DFT results

Calculations on wurtzite magnesia (space group P6_3mc, hexagonal) (-3% (11-20) biaxial strain) with MACE-MPA-0 (machine-learned potential) (remark: without LO-TO splitting) yield a maximum zone-center phonon frequency (no LO-TO splitting) of 522 cm^-1. Measurements on unstrained MgO (rocksalt, Fm-3m) find a highest zone-centre phonon of 396.5 cm⁻¹ (single crystal, 295 K, infrared reflectance).
With PBE, we obtain for K2TaNbO6 (space group P4/mmm) (remark: without LO-TO splitting) a maximum zone-center phonon frequency (no LO-TO splitting) of 786 cm^-1.
Calculations on a sheet of MoSSe with PW91 (remark: without LO-TO splitting) yield a maximum zone-center phonon frequency (no LO-TO splitting) of 364 cm^-1.
With PBEsol, we obtain for cubic MnZn3 (space group Pm-3m, cubic) (remark: not the ground state; without LO-TO splitting) a maximum zone-center phonon frequency (no LO-TO splitting) of 248 cm^-1.
With PET-MAD-S 1.6+D3(BJ) (machine-learned potential), we obtain for ferroelectric lithium tantalate (space group R3c, rhombohedral) (+2.25% (0001) biaxial strain) (remark: without LO-TO splitting) a maximum zone-center phonon frequency (no LO-TO splitting) of 906 cm^-1.
With MACE-MPA-0 (machine-learned potential), we obtain for cubic Ta3WC4 (space group Pm-3m, cubic) (remark: without LO-TO splitting) a maximum zone-center phonon frequency (no LO-TO splitting) of 506 cm^-1.
With MACE-MPA-0 (machine-learned potential), we obtain for tetragonal Pb2ZrNbO6 (space group P4/mmm, tetragonal) (remark: without LO-TO splitting) a maximum zone-center phonon frequency (no LO-TO splitting) of 615 cm^-1.
With PBEsol, we obtain for trigonal ordered Mg0.5Zn0.5Se (space group P3m1, trigonal) (remark: without LO-TO splitting) a maximum zone-center phonon frequency (no LO-TO splitting) of 292 cm^-1.
With SevenNet-0 (machine-learned potential), we obtain for orthorhombic Sn3HfF10 (space group Pmmm, orthorhombic) (remark: without LO-TO splitting) a maximum zone-center phonon frequency (no LO-TO splitting) of 498 cm^-1.
With PBE, we obtain for zincblende aluminum antimonide (-1.2% (001) biaxial strain) (remark: without LO-TO splitting) a maximum zone-center phonon frequency (no LO-TO splitting) of 310 cm^-1. In the lab, unstrained AlSb (F-43m) shows a highest zone-centre phonon of 319 cm⁻¹ (infrared reststrahlen reflectivity).
Calculations on cubic ErScAuGa (space group F-43m, cubic) with PET-OMat-S (machine-learned potential) (remark: without LO-TO splitting) yield a maximum zone-center phonon frequency (no LO-TO splitting) of 162 cm^-1.
With PBEsol, we obtain for trigonal ordered Ga0.5Al0.5N (space group P3m1, trigonal) (uniaxial strain ∥ [1-100]: -1%) (remark: without LO-TO splitting) a maximum zone-center phonon frequency (no LO-TO splitting) of 702 cm^-1.
With LDA, we obtain for trigonal B2NP (space group P3m1, trigonal) (remark: without LO-TO splitting) a maximum zone-center phonon frequency (no LO-TO splitting) of 1009 cm^-1.
Calculations on cubic Fe3ZnN (space group Pm-3m, cubic) with MACE-MPA-0 (machine-learned potential) (remark: without LO-TO splitting) yield a maximum zone-center phonon frequency (no LO-TO splitting) of 474 cm^-1.
Calculations on hexagonal MoP (molybdenum phosphide) (space group P-6m2, hexagonal) (uniaxial strain ∥ [0001]: -0.8%) with SevenNet-0 (machine-learned potential) (remark: without LO-TO splitting) yield a maximum zone-center phonon frequency (no LO-TO splitting) of 332 cm^-1. Experiment gives unstrained MoP (P-6m2) a highest zone-centre phonon of 409 cm⁻¹ (single crystal, Raman at room temperature).
Calculations on trigonal InAl2P2N (space group P3m1, trigonal) with PBEsol (remark: without LO-TO splitting) yield a maximum zone-center phonon frequency (no LO-TO splitting) of 526 cm^-1.
With PBE, we obtain for tetragonal GeTiO4 (space group I4_1md, tetragonal) (remark: without LO-TO splitting) a maximum zone-center phonon frequency (no LO-TO splitting) of 781 cm^-1.
With r2SCAN, we obtain for tetragonal ordered Si0.75Sn0.25 (space group P-4m2, tetragonal) (+1.6% equibiaxial strain in (001), other strain components zero) (remark: without LO-TO splitting) a maximum zone-center phonon frequency (no LO-TO splitting) of 440 cm^-1.
With SevenNet-0 (machine-learned potential), we obtain for orthorhombic Cu2AlGaO4 (space group Imm2, orthorhombic) (remark: without LO-TO splitting) a maximum zone-center phonon frequency (no LO-TO splitting) of 750 cm^-1.
With PBE, we obtain for an isolated sheet of TaTe2 (tantalum ditelluride) (in-plane strain: +4.5%, biaxial) (remark: without LO-TO splitting) a maximum zone-center phonon frequency (no LO-TO splitting) of 180 cm^-1.
Calculations on cubic NbRu2Pt (space group Fm-3m, cubic) with PET-MAD-S 1.6 (machine-learned potential) (remark: without LO-TO splitting) yield a maximum zone-center phonon frequency (no LO-TO splitting) of 157 cm^-1.
Calculations on YScB2N4 (space group P4/mmm) with PET-OMAD-S (machine-learned potential) (remark: without LO-TO splitting) yield a maximum zone-center phonon frequency (no LO-TO splitting) of 943 cm^-1.
Calculations on fluorite-type cobalt disilicide (+2.4% [111] uniaxial strain, lateral dimensions fixed) with LDA (remark: without LO-TO splitting) yield a maximum zone-center phonon frequency (no LO-TO splitting) of 336 cm^-1.
Calculations on orthorhombic YAl2InN4 (space group Pmm2, orthorhombic) with PET-OMat-S+D3(BJ) (machine-learned potential) (remark: without LO-TO splitting) yield a maximum zone-center phonon frequency (no LO-TO splitting) of 679 cm^-1.